Calculated properties

titanium(IV) oxide (space group P21/c)
functional: r²SCAN
volume: 10 Å³/atom
experiment: TiO2 (P42/mnm): volume 10.39 Å³/atom (diffraction)

copper(II) gallate (space group Pmma)
functional: r2SCAN+U
volume: 10 Å³/atom

Co3Bi (space group P4/nmm)
functional: r2SCAN+rVV10
volume: 16 Å³/atom

YCu2Si (space group Cmcm), no spin
functional: r²SCAN
volume: 17 Å³/atom

BaSrZrO4 (space group Pbcm)
functional: r²SCAN
volume: 16 Å³/atom

SrSnO (space group P4/nmm)
functional: r²SCAN
volume: 21 Å³/atom

MnHf2TaN5 (space group P-1)
functional: r²SCAN
volume: 13 Å³/atom

Y2ZrN2S2 (space group P21/c)
functional: r2SCAN+rVV10
volume: 18 Å³/atom